{"compound": "ordered LiSr0.5Ca0.5GaN2", "space_group": "P-1", "method": "PBE0", "volume [Å³ per atom]": 12.4}
{"compound": "CuSi2O5", "space_group": "Pnma", "method": "r2SCAN+U+rVV10", "volume [Å³ per atom]": 11.6}
{"compound": "Sr4C26O3(CO3)", "space_group": "P321", "method": "r2SCAN+rVV10", "volume [Å³ per atom]": 11.6}
{"compound": "Nb2SnSeS4", "space_group": "P21/c", "method": "r2SCAN+rVV10", "volume [Å³ per atom]": 21.6}
{"compound": "PdNi3Se2", "space_group": "Pmma", "method": "r²SCAN", "volume [Å³ per atom]": 14.2}
{"compound": "Cu4SrK2O8", "space_group": "Immm", "method": "r²SCAN", "volume [Å³ per atom]": 15.3}
{"compound": "Sn6Ta3Ti9C8", "space_group": "Pm", "method": "r²SCAN", "volume [Å³ per atom]": 14.4}
{"compound": "MgK2S2", "space_group": "Ibam", "method": "r2SCAN+rVV10", "volume [Å³ per atom]": 27.1}
{"compound": "Ir2Sc2O7", "space_group": "Fd-3m", "method": "r²SCAN", "volume [Å³ per atom]": 10.9}
{"compound": "Zr2Sc2LuCsN6", "space_group": "P-3m1", "method": "r²SCAN", "volume [Å³ per atom]": 18.4}
{"compound": "Ba3O4", "space_group": "P63mc", "method": "r²SCAN", "volume [Å³ per atom]": 23.5}
{"compound": "Co16BeAl15", "space_group": "Cmmm", "method": "r²SCAN", "volume [Å³ per atom]": 11.2}
{"compound": "Ga2BAs3O12", "space_group": "P63/m", "method": "r²SCAN", "volume [Å³ per atom]": 12.1}
{"compound": "Au2Nb", "space_group": "P6/mmm", "method": "BEEF-vdW", "volume [Å³ per atom]": 17.9, "lab value": "volume = 16.69 Å³/atom (diffraction)"}
{"compound": "GaNiNd", "space_group": "P4/nmm", "method": "r²SCAN", "volume [Å³ per atom]": 20.2}
{"compound": "Ti3Mo4PtB8", "space_group": "Pmmm", "method": "r²SCAN", "volume [Å³ per atom]": 10.2}
{"compound": "Ga2MgGeP4", "space_group": "I-4", "method": "r²SCAN", "volume [Å³ per atom]": 21.1}
{"compound": "MoB2O6", "space_group": "Pmn21", "method": "r²SCAN", "volume [Å³ per atom]": 12.3}
{"compound": "ZnK2O2", "space_group": "Ibam", "method": "HSE", "volume [Å³ per atom]": 16.9}
{"compound": "Zn2MgF6", "space_group": "P42/mnm", "method": "r²SCAN", "volume [Å³ per atom]": 11.3}
{"compound": "Al9Co2K", "space_group": "P6/mmm", "method": "r²SCAN", "volume [Å³ per atom]": 17.5}
{"compound": "FeMg5SiO8", "space_group": "Immm", "method": "HSE", "volume [Å³ per atom]": 9.7}
{"compound": "NaNbB2O6", "space_group": "Cmc21", "method": "r²SCAN", "volume [Å³ per atom]": 16.7}
{"compound": "hexagonal close-packed Zn", "method": "r2SCAN+rVV10", "volume [Å³ per atom]": 14.1, "lab value": "volume = 15.21 Å³/atom (diffraction)"}
{"compound": "Mg2As2O7", "space_group": "P-3", "method": "r²SCAN", "volume [Å³ per atom]": 10.5, "lab value": "Mg2As2O7 (C2/m): volume = 11.77 Å³/atom (diffraction)"}
{"compound": "Al2Tc", "space_group": "I4/mmm", "method": "r²SCAN", "volume [Å³ per atom]": 14.3}
{"compound": "Fe3B4", "space_group": "Immm", "method": "r²SCAN", "volume [Å³ per atom]": 7.7}
{"compound": "CoNi3", "space_group": "P-3m1", "method": "r²SCAN", "volume [Å³ per atom]": 10.6}
{"compound": "Co3Si", "space_group": "Fm-3m", "method": "r²SCAN", "volume [Å³ per atom]": 10.6}
{"compound": "VLiO2", "space_group": "C2/m", "method": "r2SCAN+U", "volume [Å³ per atom]": 8.9}
{"compound": "chalcopyrite SnMgAs2", "method": "r2SCAN+rVV10", "volume [Å³ per atom]": 27.4}
{"compound": "BiLiS2", "space_group": "I41/amd", "method": "r2SCAN+rVV10", "volume [Å³ per atom]": 21.3}